Calculated properties

AlInGa2N2As2 (space group Pm), +3% biaxial strain in the (001) plane; DFT-r2SCAN; cell volume per atom 18.0 Å³/atom
monoclinic SnNb2O6 (tin niobate) (space group C2/c), -1.5% biaxial strain in the (001) plane; CHGNet 0.3.0 (machine-learned potential); cell volume per atom 13.5 Å³/atom; vs experiment: unstrained SnNb2O6 (C2/c): volume = 12.87 Å³/atom (diffraction)
rhombohedral Ba2PdGe (space group R3m); DFT-r2SCAN; cell volume per atom 39.7 Å³/atom
tetragonal Ti3Au (space group P4/mmm), +1% biaxial strain in the (001) plane; DFT-HSE06; cell volume per atom 17.2 Å³/atom; vs experiment: unstrained Ti3Au (Pm-3m): volume = 17.83 Å³/atom (diffraction)